compound & symmetry & system & method & remark & result & observed \\
\hline
Ge2ON2 & P-62m, No. 189 & - & r²SCAN & - & energy of formation -0.6 eV/atom & - \\
Be2GeSiN4 & I-4 & - & TASK & - & theoretical band gap 4.7 eV & - \\
Bi2CrRhO6 & R3, No. 146 & - & r2SCAN+U & - & largest atomic moment 2.42 μB; magnetisation 0.29 T; lead of parallel spins over the best other order 3 meV per magnetic atom & - \\
MgSi10C10 & P3m1, No. 156 & temperature: 300 & Boltzmann equation in the hybrid HSE06 & - & mean lattice thermal conductivity at 300 K by the Boltzmann equation in HSE06 115.75 W/(m K); lattice thermal conductivity in its worst direction at 300 K by the Boltzmann equation in HSE06 49.34 W/(m K); ratio of the best direction's lattice thermal conductivity to the worst's at 300 K by the Boltzmann equation in HSE06 3.02; mean width of the phonons, as a share of their frequency, at 300 K by the Boltzmann equation in HSE06 0.21 %; share of the lattice thermal conductivity that is tunnelling between modes at 300 K by the Boltzmann equation in HSE06 0.22 % & - \\
MgPt5Si & P4/mmm, No. 123 & - & r²SCAN & - & density 15.86 g/cm³; energy above competing phases 11 meV/atom; cohesive energy 5.66 eV/atom; states at Fermi level 0.60 per eV per atom & - \\
Ag4Pd4Au2Po4Te7 & C2/m & - & r²SCAN & - & volume 25 Å³/atom & - \\
Sr2LaY2Se4I2 & I4mm, No. 107 & - & r2SCAN+rVV10 & - & density 5.24 g/cm³; energy above competing phases 106 meV/atom; cohesive energy 4.79 eV/atom; states at Fermi level 0.33 per eV per atom & - \\
ClO3F & R3m, No. 160 & - & r2SCAN+rVV10 & - & energy of formation -0.2 eV/atom & - \\
CaGe & Cmcm, No. 63 & - & r²SCAN & - & shear modulus 38 GPa; Young's modulus 92 GPa & - \\
CaF2-type nickel disilicide & - & (110) face, no spin & r²SCAN & - & surface energy 1.2 J/m2 & - \\
GaSn2Ge2 & I-4 & - & r2SCAN+rVV10 & - & spin polarisation of the current, negative for the minority spin 0.00 %; root-mean-square Fermi velocity 11.08 10⁵ m/s; lowest plasma frequency of any direction 7.35 eV; resistivity times mean free path 10.4 10⁻¹⁶ Ω m²; resistivity times mean free path, along the best axis 9.1 10⁻¹⁶ Ω m²; resistivity times mean free path, along the worst axis 11.2 10⁻¹⁶ Ω m² & - \\
wurtzite boron bismuthide & - & - & r2SCAN+rVV10 & - & net moment 0.0 μB/atom & - \\
CuNb2O6 (copper(II) niobate) & I222, No. 23 & - & r2SCAN+U & - & energy above competing phases 26 meV/atom & - \\
Tb3Pd4As4 & Immm, No. 71 & - & r²SCAN & - & plasma energy in r2SCAN 2.78 eV; resistivity at 300 K of a square wire 8 nm wide in r2SCAN 77.7 μΩ cm; phonon-limited resistivity at 77 K by Ziman's formula in r2SCAN 17.22 μΩ cm; Drude lifetime of the electrons at 300 K in r2SCAN 7.7 fs; rise of the phonon-limited resistivity with temperature at 300 K in r2SCAN 0.344 % per K; ratio of the highest to the lowest resistivity by direction in r2SCAN 2.98 & - \\
Aurivillius-phase Sr2Bi4Ti5O18 & Aea2, No. 41 & - & r2SCAN+rVV10 & - & energy of formation -2.8 eV/atom & - \\
CaWO4 & I41/amd & - & r2SCAN0 & without LO-TO splitting & top optical phonon 1019 cm-1 & CaWO4 (I41/a): highest zone-centre phonon = 910 cm⁻¹ (spontaneous Raman) \\
ErBO3 & R-3c & - & HSE & 4f levels left out & theoretical band gap 7.1 eV & - \\
Zn3MoO6 & R3, No. 146 & - & TASK & - & theoretical excess of the least direct gap over the band gap in TASK 0.01 eV & - \\
LiCr(TeO3)2 & P3, No. 143 & - & r2SCAN+U & - & shear modulus 29 GPa; Young's modulus 73 GPa & - \\
CuHgZnGaTe4 & I-4, No. 82 & - & HSE & - & net moment 0.0 μB/atom & - \\
Hf3CN & C2/m, No. 12 & - & r²SCAN & - & energy of formation -1.3 eV/atom & - \\
K3AuO (potassium auride oxide) & Pm-3m, No. 221 & temperature: 900, bands: hse06, carriers: holes, doping: 19 & AMSET without the carriers' screening of phonons (r2SCAN's bands fitted to HSE06's, with spin-orbit coupling) & - & mobility of holes at 900 K by AMSET 0.0 cm²/(V s); mobility of holes at 900 K by AMSET along the second-best axis 0.0 cm²/(V s); share of polar phonons in the pure crystal's scattering of holes at 900 K 95 %; rate at which polar phonons scatter holes in the pure crystal at 900 K 1822.9 per ps; mobility with 10¹⁹ holes per cm³ at 900 K by AMSET 0.0 cm²/(V s); conductivity with 10¹⁹ holes per cm³ at 900 K by AMSET 1 S/cm & - \\
pyrite-type PtSb2 & Pa-3 & - & r2SCAN+rVV10 & - & net moment 0.0 μB/atom & - \\
NaSrHgBi & P4_2/mmc, No. 131 & - & r2SCAN+rVV10 & - & net moment 0.0 μB/atom & - \\
RuSiSe & Pmn2_1, No. 31 & (100) face & r²SCAN & - & surface energy 1.2 J/m2 & - \\
CuOsF6 & P-1, No. 2 & - & r2SCAN+U & the magnetic order is undecided & largest atomic moment 1.05 μB; magnetisation 0.00 T; lead of parallel spins over the best other order -1 meV per magnetic atom & - \\
Hf(CN2)2 (hafnium carbodiimide) & C2/c, No. 15 & - & DD-r2SCANH with spin-orbit coupling & - & excess of the least direct gap over the band gap by DD-r2SCANH 0.41 eV & - \\
MgAl2 & P4/nmm & - & r2SCAN+rVV10, from the optical spectrum & - & plasma energy of the free electrons 9.81 eV & - \\
Bi2GeO5 & Cmc2_1, No. 36 & - & HSE & - & theoretical least direct gap 3.87 eV; density 7.96 g/cm³; energy above competing phases 20 meV/atom & Bi2GeO5 (orthorhombic, Cmc21): optical gap = 3.35 eV (powder, nanostructure, from absorption edge near 370 nm, nanosheet microflowers, UV-vis diffuse reflectance) \\
AlOF (aluminium oxyfluoride) & Cmcm, No. 63 & (010) face & r²SCAN & - & ionization energy 9.6 eV & - \\
Cu2Mg5Cd3I18 & P321 & temperature: 300 & self-consistent phonons (a learned potential corrected by r2SCAN+rVV10, on DFT's structure as the potential relaxed it when warm) & - & lowest static frequency in the superlattice at 300 K by SCPH in a potential corrected to r2SCAN 16 cm⁻¹; static frequency of the softest mode that doubles the cell at 300 K by SCPH in a potential corrected to r2SCAN 16 cm⁻¹; static frequency of the lowest optical mode at Γ at 300 K by SCPH in a potential corrected to r2SCAN 30 cm⁻¹; static frequency of the lowest optical mode at Γ, if it's polar, at 300 K by SCPH in a potential corrected to r2SCAN 30 cm⁻¹; anharmonicity σ at 300 K by SCPH in a potential corrected to r2SCAN+rVV10 0.33; vibrational free energy at 300 K by SCPH in a potential corrected to r2SCAN -64.9 meV per atom & - \\
cubic copper(I) arsenide & - & - & r²SCAN & - & energy of formation 0.0 eV/atom & Cu3As (phase not stated): formation enthalpy = -2.8 kcal/mol (298 K) \\